DFT results

crystal  space group  case  functional  result  experimental value
Rb2Sn3O7  Pnma  -  r2SCAN meta-GGA  magnetic moment 0.0 Bohr magnetons per atom  -
BiTeSe4(20-1) surface  P2/m  -  r2SCAN+D3  E_surf 0.2 J m-2  -
TiPtGa  P63/mmc  -  r2SCAN meta-GGA  G-modulus 61 GPa; elastic modulus 162 GPa  -
BeZnSi2As4  I-4  -  HSE06 hybrid DFT  computed band gap E_g 1.7 eV  -
Ga5P3Te3  Pmm2  -  HSE06 hybrid DFT  volume per atom 25 Å3/atom  -
Ti3CrCo2  Cmmm  without spin polarization  r2SCAN meta-GGA  E_form -0.2 eV/atom  -
Hf5Al3N  P63/mcm  B interstitial defect  r2SCAN meta-GGA  single-atom boron binding energy in the host -0.39 eV; relaxation volume of one B interstitial 4.9 Å^3; net cell magnetic moment change ΔM for one added B atom 0.00 Bohr magnetons  -
Zr4AsTe5  C2/m  -  r2SCAN+rVV10  magnetic moment 0.0 Bohr magnetons per atom  -
La2Pt3Ge  Pmm2  -  r2SCAN meta-GGA  bulk modulus 108 GPa  -
BiPtSe(110) surface  P213  -  r2SCAN meta-GGA  E_surf 0.6 J m-2  -
NiCuZn2  P4/mmm  -  r2SCAN meta-GGA  volume per atom 12 Å3/atom  -
alpha-lithium praseodymium tungstate  -  -  r2SCAN meta-GGA  volume per atom 13 Å3/atom  volume 12.93 Å³/atom (diffraction)
Hf2Ta2Rh  I4/mmm  (001) surface  r2SCAN meta-GGA  WF 4.0 eV  -
Hf2MoC3  P-3m1  -  r2SCAN meta-GGA  magnetic moment 0.0 Bohr magnetons per atom  -
MoCr47C48  P-62m  -  DFT (PBEsol)  mass per unit volume 6.66 g/cc; formation energy with respect to competing phases 48 meV per atom; density of states at the Fermi level 0.31 per eV per atom  -
rock-salt manganese(II) oxide  -  -  HSE06 hybrid DFT  largest atomic magnetic moment 4.25 Bohr magnetons; magnetization 0.00 T; energy advantage of parallel spin alignment over the best alternative arrangement -89 meV per magnetic atom  ordered moment 4.61 μB (for Mn, at 2 K, by neutron diffraction, on a powder)